First-principles data

When the Pt-Ni-Ga compound Pt₂NiGa (P4/mmm) (+6.75% shear strain between [001] and [100]) is calculated with SCAN+rVV10, the density of states within about 0.2 eV of the Fermi level is 0.412 states/eV per atom, the mean Fermi velocity is 3.659 10⁵ m/s, the spin polarisation near the Fermi level is -47.81 % and the largest spin moment on one atom is 0.761 μB.
We ran optB88-vdW+SOC on the Mn-Co compound MnCo (Pm3̄m) and found that its density of states within about 0.2 eV of the Fermi level is 0.899 states/eV per atom, its largest spin moment on one atom is 2.797 μB and its largest orbital moment on one atom, in size is 0.041 μB.
We ran DFT-r2SCAN on the Mg-Pd-Al compound Mg₂Pd₂Al (Immm) and found that its density of states within about 0.2 eV of the Fermi level is 0.358 states/eV per atom.
When BaHfAs₂ (barium hafnium arsenide) (R3̄m) is calculated with DFT-HSE06, the density of states within about 0.2 eV of the Fermi level is 0.090 states/eV per atom.
When Zr₃C (zirconium carbide) (Immm) (on the lattice of Ti3C) is calculated with HISS, the density of states within about 0.2 eV of the Fermi level is 0.713 states/eV per atom and the mean Fermi velocity is 3.837 10⁵ m/s.
When TiNbC2 (P-6m2) is calculated with HISS, the density of states within about 0.2 eV of the Fermi level is 0.216 states/eV per atom and the mean Fermi velocity is 7.570 10⁵ m/s.
When MoRu₃Ge₂ (molybdenum ruthenium germanide) (P4/mmm) is calculated with DFT-r2SCAN, the density of states within about 0.2 eV of the Fermi level is 0.494 states/eV per atom.
When LaZnSi (lanthanum zinc silicide) (P6̄m2) (+1% biaxial strain in the (0001) plane) is calculated with DFT-r2SCAN, the density of states within about 0.2 eV of the Fermi level is 0.655 states/eV per atom, the mean Fermi velocity is 3.467 10⁵ m/s, the energy relative to the unstrained cell is 2.627 meV/atom and the mean in-plane stress, positive in tension is 1.848 GPa.
When V8Rh (I4/mmm) (-1.2% uniaxial strain along [001]) is calculated with HSEsol, the density of states within about 0.2 eV of the Fermi level is 0.829 states/eV per atom, the energy relative to the unstrained cell is 1.908 meV/atom and the uniaxial stress, positive in tension is -3.033 GPa.
We ran optB88-vdW on face-centered cubic Pd and found that its density of states within about 0.2 eV of the Fermi level is 2.331 states/eV per atom and its mean Fermi velocity is 2.755 10⁵ m/s.
When the Ca-Ti-Ir compound CaTi₂Ir₂ (I4/mmm) is calculated with rMS-RPBEl, the density of states within about 0.2 eV of the Fermi level is 0.798 states/eV per atom.
We ran HISS on the Au-In-Sn compound AuInSn (P4₂/mmc) and found that its density of states within about 0.2 eV of the Fermi level is 0.343 states/eV per atom.
When Sc₂Zn₂AsSbO₂ (P4mm) is calculated with DFT-r2SCAN, the density of states within about 0.2 eV of the Fermi level is 0.152 states/eV per atom.
We ran r2SCAN+SOC on In₄GeS₃ (I4/mmm) and found that its density of states within about 0.2 eV of the Fermi level is 0.250 states/eV per atom.
When ZrPd₃Si₂ (zirconium palladium silicide) (P6/mmm) is calculated with LDA (VWN), the density of states within about 0.2 eV of the Fermi level is 1.017 states/eV per atom.
When AgCuHgPbTe₄ (I4̄) is calculated with vdW-DF3-opt1, the density of states within about 0.2 eV of the Fermi level is 0.312 states/eV per atom.
We ran DFT-HSE06 on the Cu-Sn compound CuSn₄ (Ccce) (+2% uniaxial strain along [010]) and found that its density of states within about 0.2 eV of the Fermi level is 0.389 states/eV per atom and its uniaxial stress, positive in tension is 1.925 GPa.
We ran DFT-PBEsol on Zn₇Sb (zinc antimonide) (P6̄m2) (remark: doubtful) and found that its density of states within about 0.2 eV of the Fermi level is 0.382 states/eV per atom.
We ran DFT-PBEsol on white tin (Sn) (+2% biaxial strain in the (110) plane, other dimensions held) and found that its density of states within about 0.2 eV of the Fermi level is 0.494 states/eV per atom, its mean Fermi velocity is 12.31 10⁵ m/s, its Drude plasma energy (mean over directions) is 8.842 eV, its resistivity times mean free path, ρλ (mean over directions) is 8.630 10⁻¹⁶ Ω m², its energy relative to the unstrained cell is 8.319 meV/atom and its mean in-plane stress, positive in tension is 2.346 GPa.
We ran WC on the Ti-Mo-Ni compound Ti₂MoNi (P4/mmm) and found that its density of states within about 0.2 eV of the Fermi level is 0.936 states/eV per atom.
We ran HISS on the Ti-Ta-Cd compound TiTaCd₂ (P4/mmm) and found that its density of states within about 0.2 eV of the Fermi level is 0.374 states/eV per atom, its spin polarisation near the Fermi level is 0.52 % and its largest spin moment on one atom is 1.326 μB.
We ran WC on the Sr-Ru-Ga compound Sr₂RuGa (R3m) (+1.5% biaxial strain in the (0001) plane) and found that its density of states within about 0.2 eV of the Fermi level is 0.841 states/eV per atom and its mean Fermi velocity is 3.508 10⁵ m/s.
We ran DFT-PBEsol on the Sr-Pd-Au compound SrPd₂Au (R3̄m) and found that its density of states within about 0.2 eV of the Fermi level is 0.415 states/eV per atom, its mean Fermi velocity is 7.106 10⁵ m/s, its shear modulus (Hill average) is 26.93 GPa, its Young's modulus (Hill average) is 70.34 GPa, its elastic constant C11 is 176.4 GPa and its elastic constant C12 is 64.27 GPa.
When the Ir-Cu-Al compound IrCu₂Al (F4̄3m) is calculated with LDA+SOC, the density of states within about 0.2 eV of the Fermi level is 0.345 states/eV per atom and the mean Fermi velocity is 6.905 10⁵ m/s.
We ran rVV10 on Ti₃S₃Se₂Te (R3) (+3.6% uniaxial strain along [0001]) and found that its density of states within about 0.2 eV of the Fermi level is 0.371 states/eV per atom, its energy relative to the unstrained cell is 3.136 meV/atom and its uniaxial stress, positive in tension is 1.133 GPa.
When ZrPt5Sb (P4/mmm) is calculated with AM05, the density of states within about 0.2 eV of the Fermi level is 0.498 states/eV per atom.
When the W-Rh compound W₄Rh (R3̄m) (on the lattice of Nb4Rh) is calculated with DFT-r2SCAN, the density of states within about 0.2 eV of the Fermi level is 1.198 states/eV per atom, the Drude plasma energy (mean over directions) is 4.780 eV, the Drude plasma energy (in the basal plane) is 4.540 eV, the resistivity times mean free path, ρλ (mean over directions) is 8.483 10⁻¹⁶ Ω m², the resistivity times mean free path, ρλ (in the basal plane) is 9.055 10⁻¹⁶ Ω m² and the resistivity times mean free path, ρλ (along c) is 7.533 10⁻¹⁶ Ω m².
When ZrTiPd₂Cu₂Al₂ (P4̄m2) is calculated with DFT-HSE06, the density of states within about 0.2 eV of the Fermi level is 0.315 states/eV per atom.
When the La-Ni-Cu-Ga compound LaNiCuGa (R3m) is calculated with r2SCAN+rVV10, the density of states within about 0.2 eV of the Fermi level is 0.661 states/eV per atom and the mean Fermi velocity is 4.146 10⁵ m/s.
We ran r2SCAN+rVV10 on the Ce-Ru-Zn compound Ce₂Ru₂Zn (Immm) and found that its density of states within about 0.2 eV of the Fermi level is 1.205 states/eV per atom.
When unstrained BaMnGe (P4/nmm) is measured, the ordered moment is 3.7 μB (powder, for Mn, neutron diffraction). When BaMnGe (barium manganese germanide) (P4/nmm) (-3% biaxial strain in the (100) plane) is calculated with DFT-PBEsol, the density of states within about 0.2 eV of the Fermi level is 0.897 states/eV per atom, the spin polarisation near the Fermi level is -37.85 %, the largest spin moment on one atom is 2.327 μB, the energy relative to the unstrained cell is 8.649 meV/atom and the mean in-plane stress, positive in tension is -1.662 GPa.
We ran rev-vdW-DF2 on the Ca-Y-Cu-Ag compound CaYCuAg (F4̄3m) (on the lattice of CaYAuAg) and found that its density of states within about 0.2 eV of the Fermi level is 0.750 states/eV per atom and its mean Fermi velocity is 5.183 10⁵ m/s.